First-principles data

When alpha-SnSe [Pnma] (+2.4% (100) biaxial strain, out-of-plane dimension fixed) is calculated with GLLB-SC, the average electron effective mass is 0.21 m_0.
We ran HSE06+D3(BJ) on Se [Pm-3m] and found that its calculated band gap is 0.00 eV. In the lab, Se (grey (trigonal), P3121) shows a band gap of 1.8 eV.
We ran GGA-PBE on Mn6AlGaC2 [Fm-3m] (spins ferromagnetic) and found that its magnetic moment per atom is 0.78 μ_B/atom.
When Hf2BiKO6 [Fm-3m] is calculated with LDA, the calculated minimum direct band gap is 1.018 eV.
We ran PBE+D3(BJ) on ZrSnS2Se2 [P2/m] and found that its E_form is -0.89 eV atom⁻¹.
When cubic PbCsBr3 (uniaxial strain ∥ [110]: -1.2%) is calculated with GGA-PBE, the atomic volume is 43.2 Å^3/atom. As measured, unstrained PbCsBr3 (Pm-3m) has a volume of 40.45 Å³/atom (diffraction).
When Al2Ru [I4/mmm] (+1% (001) biaxial strain, out-of-plane dimension fixed) is calculated with MACE-MPA-0 (machine-learned potential), the lowest zone-centre optic mode frequency (negative when imaginary) is 218.3 1/cm.
We ran GGA-PBEsol on CuAgCl2 [R-3m] (P = 16 GPa) and found that its calculated band gap is 0.31 eV.
We ran r²SCANh on SnTiBa2O6 [Fm-3m] (+1.2% equibiaxial strain in (001)) and found that its calculated minimum direct band gap is 4.167 eV.
We ran GGA-PBEsol on AuAg4 [R-3m] and found that its lattice parameter along the a axis is 2.873 Å, its c is 34.99 Å, its theoretical density is 12.51 g/cm3 and its ⟨dNN⟩ is 2.856 Å.
We ran HSE06@PBE on Zn6SeSTe4 [C222] and found that its calculated minimum direct band gap is 1.897 eV.
When K2Ag2SeTe [P4mm] (+1% biaxial strain in the (001) plane) is calculated with PET-OMat-S (machine-learned potential), the atomic volume is 29.4 Å^3/atom.
We ran r²SCAN on SrSe2 [I4/mmm] and found that its atomic volume is 30.9 Å^3/atom.
We ran SCAN on LaPd5 [P6/mmm] (-1.5% biaxial strain in the (0001) plane) and found that its atomic volume is 17.9 Å^3/atom. In experiments on unstrained LaPd5 (P6/mmm), the volume is 17.97 Å³/atom (diffraction).
When MoP [P-6m2] (-0.5% biaxial strain in the (0001) plane) is calculated with r²SCAN, the DOS within ~0.2 eV of EF is 0.360 states/eV per atom, the average Fermi velocity is 6.577 10⁵ m/s, the E(ε) − E(0) is 0.955 meV atom⁻¹ and the avg. in-plane stress (+ = tension) is -2.048 GPa.
We ran AM05 on MoTaC2 [P4/mmm] and found that its Debye temperature from elastic constants is 633.7 K.